monoclinic Ga8 O11 (#11); r²SCAN; formation energy per atom -1.97 eV per atom
TlPbAcSe6 (I4cm); r²SCAN; formation energy per atom -0.87 eV per atom
tetragonal F9 Np1 Pa1 (#89); r²SCAN; formation energy per atom -3.96 eV per atom
tetragonal Ba1 Mn2 O1 S2 (#123); r2SCAN+rVV10; formation energy per atom -1.80 eV per atom
cubic Br3 Li6 N1 (#225); GGA-PBE; formation energy per atom -1.05 eV per atom
tetragonal Er1 Ge2 Ni2 (#139); GGA-PBE; formation energy per atom -0.67 eV per atom
CsNiPd4As3 (Cmcm); r²SCAN; formation energy per atom -0.41 eV per atom
CaMgF4 (C2/c); r²SCAN; formation energy per atom -4.00 eV per atom
tetragonal Cs1 Fe1 Te2 (#119); r²SCAN; formation energy per atom -0.59 eV per atom
pyrite-type RuTe2; GGA-PBEsol; formation energy per atom -0.35 eV per atom; vs experiment: formation enthalpy = -121.1 kJ/mol (powder, 298.15 K, Knudsen effusion mass spectrometry at 860-1030 K)
Ra2AgO3 (Immm); r²SCAN; formation energy per atom -1.90 eV per atom
monoclinic Al1 Ni3 O8 Rb1 (#8); r2SCAN+rVV10; formation energy per atom -1.57 eV per atom
Rb2SeCl6 (Fm-3m); GGA-PBE; formation energy per atom -1.18 eV per atom
orthorhombic As4 Ca2 Eu1 Pd4 (#47); r²SCAN; formation energy per atom -0.99 eV per atom
rhombohedral K1 La1 O2 (#166); r²SCAN; formation energy per atom -2.87 eV per atom
monoclinic BaBiO3 (#12); r2SCAN+rVV10; formation energy per atom -2.07 eV per atom
cubic Al3 Ir1 (#223); GGA-PBE; formation energy per atom -0.60 eV per atom
LiIrB (Fddd), no spin; r²SCAN; formation energy per atom -0.57 eV per atom
trigonal F6 Fr1 Hf1 Rb1 (#156); r²SCAN; formation energy per atom -3.68 eV per atom
Zr3AlC2 MAX phase; r²SCAN; formation energy per atom -0.85 eV per atom
triclinic Fe1 O3 Ti1 (#1); r2SCAN+U; formation energy per atom -2.53 eV per atom; vs experiment: Fe1 O3 Ti1 (R-3): formation enthalpy = -1235.5 kJ/mol (298 K)
Ca2C3 (C2/m); r²SCAN; formation energy per atom -0.28 eV per atom
monoclinic Cr2 Mn1 O6 Tl2 (#14); r2SCAN+rVV10; formation energy per atom -1.92 eV per atom
Sc3Pt3BeSi2 (P-62m); r²SCAN; formation energy per atom -1.16 eV per atom
orthorhombic Al1 Be1 Mn1 O4 (#74); r2SCAN+U; formation energy per atom -2.69 eV per atom
beta-RuP4; GGA-PBE; formation energy per atom -0.48 eV per atom
HfNF (P4/nmm); r²SCAN; formation energy per atom -2.81 eV per atom
tetragonal Np1 O4 Rb2 (#139); GGA-PBE; formation energy per atom -2.46 eV per atom
orthorhombic Ga1 O4 Ta1 (#30); r2SCAN+rVV10; formation energy per atom -2.72 eV per atom
rhombohedral Cl2 Cs1 In1 (#166); r2SCAN+rVV10; formation energy per atom -1.60 eV per atom
La2Te (I4/mmm); r2SCAN+rVV10; formation energy per atom -1.24 eV per atom
rhombohedral F6 Re1 Zn1 (#148); r²SCAN; formation energy per atom -2.43 eV per atom